In the lab, Sb2SeTe2 (R-3m) shows a bulk modulus of 44 GPa (powder, high-pressure X-ray diffraction). With LDA, we obtain for tetradymite-type Sb2SeTe2 (space group R-3m) a bulk modulus K of 42 GPa.
With PET-MAD-S 1.6 (machine-learned potential), we obtain for monoclinic Sc6P4SeS (space group C2) a bulk modulus K of 89 GPa.
Calculations on Ni8AgAl3 (space group P-6m2) with PET-OMat-S (machine-learned potential) yield a bulk modulus K of 164 GPa.
With PET-OMat-S (machine-learned potential), we obtain for Mg4ZrTiFe2Rh8 (space group I4/mmm) a bulk modulus K of 153 GPa.
With PET-OMat-S (machine-learned potential), we obtain for trigonal Cu5Co7 (space group P3m1) a bulk modulus K of 164 GPa.
With EAM (force field), we obtain for tetragonal Fe2AgMg3 (space group P4/mmm) a bulk modulus K of 98 GPa.
Calculations on InGa3Al3As7 (space group R3m) with r²SCAN yield a bulk modulus K of 71 GPa.
Calculations on orthorhombic BaAg2ZnSi (space group Imm2) with PET-MAD-S 1.6 (machine-learned potential) yield a bulk modulus K of 53 GPa.